Computed values

* BaSeP2O8 [C2/m]: sX-LDA theoretical band gap 4.0 eV
* YSc2S3 [P-3m1, #164]: DFT-LDA theoretical band gap 0.0 eV
* BaPdS2(110) surface [Cmcm, #63], 17.0 Å thick layer: DFT-LDA theoretical band gap 0.5 eV
* InAuNiSn(010) surface [C2/m, #12], 4.1 Å thick layer: r2SCAN meta-GGA theoretical band gap 0.0 eV
* SrGaSi [P-6m2, #187]: HSE06 hybrid DFT theoretical band gap 0.0 eV
* Sc5Ga2N7(100) surface [C2/m, #12], 9.8 Å thick layer: GW (G₀W₀@r²SCAN) theoretical band gap 2.2 eV
* Ca8Mg5Zn [Cmmm, #65]: r2SCAN meta-GGA theoretical band gap 0.0 eV
* CsYSnCl6(11-20) surface [P312, #149], 3.6 Å thick layer: HSE12s theoretical band gap 3.9 eV
* CmAs(001) surface [Fm-3m, #225], 8.7 Å thick layer: HISS theoretical band gap 0.0 eV
* Ba3In2Bi3Sb [Cm, #8]: AM05 theoretical band gap 0.0 eV
* Gd2S3-type scandium oxide: HSE06 hybrid DFT theoretical band gap 4.0 eV; vs observed: Sc2O3 (Ia-3): band gap 6.3 eV
* TiAlNb2C4(010) surface [C2/m, #12], 4.6 Å thick layer: HSE12s theoretical band gap 0.0 eV
* Y4N3 [I4/mmm]: HSEsol theoretical band gap 0.0 eV
* TaWS4 [Pmma, #51]: HSEsol theoretical band gap 0.0 eV
* MnP-type iron arsenide(001) surface [Pnma, #62], 5.9 Å thick layer: BEEF-vdW (remark: not the ground state) theoretical band gap 0.0 eV; vs observed: bulk FeAs (Pnma): band gap 0 eV (metallic, no gap)
* Pd5Zn2Al(100) surface [I4/mmm, #139], 8.0 Å thick layer: r2SCAN meta-GGA theoretical band gap 0.0 eV
* CoPtNiAl(11-20) surface [R3m, #160], 5.4 Å thick layer: r2SCAN meta-GGA theoretical band gap 0.0 eV
* MnFeAl2, (110) slab, ≈8 Å thick, Al → Ti substitution at the outermost Al sites: PBEsol+DMFT theoretical band gap 0.0 eV
* BaAu [Pnma, #62]: HSE06 hybrid DFT theoretical band gap 0.0 eV
* UAu2(10-10) surface [P6/mmm, #191], 8.3 Å thick layer: r2SCAN meta-GGA (remark: not the ground state) theoretical band gap 0.0 eV
* tetragonal cerium dicarbide(110) surface [I4/mmm, #139], 10.5 Å thick layer: MS1 theoretical band gap 0.0 eV; vs observed: bulk CeC2 (CaC2 type, I4/mmm): band gap 0 eV (metallic, no gap)
* DyZnAl [P-62m, #189]: mBEEF theoretical band gap 0.0 eV
* CoCl3 (cobalt(III) chloride) [C2/m, #12], isolated sheet, 1 ML: r²SCAN+rVV10 theoretical band gap 1.8 eV
* TaWCo3Ni3 [Amm2, #38]: HSE06 hybrid DFT theoretical band gap 0.0 eV
* Ba2Zn2O2SeTe(11-20) surface [P3m1, #156], 8.4 Å thick layer: r²SCAN+D3(BJ)-ATM theoretical band gap 2.7 eV
* Y5TeSe5 [C2/m, #12]: HSE06 hybrid DFT theoretical band gap 0.0 eV
* FrCrSe2(11-20) surface [R-3m, #166], 5.8 Å thick layer: r2SCAN meta-GGA theoretical band gap 0.0 eV
* Cd2Ge2P3As [C2]: DFT (PBEsol) theoretical band gap 0.5 eV
* Zn3Ga5 [R-3m, #166]: BEEF-vdW theoretical band gap 0.0 eV
* La3NiIn3Ge2 [P-62m]: optPBE-vdW theoretical band gap 0.0 eV
* Li2PbS2Se [Cmc21]: HSE06 hybrid DFT theoretical band gap 2.2 eV
* Zr3FeAl3Si2(10-10) surface [P-62m, #189], 5.7 Å thick layer: DFT (PBEsol) theoretical band gap 0.0 eV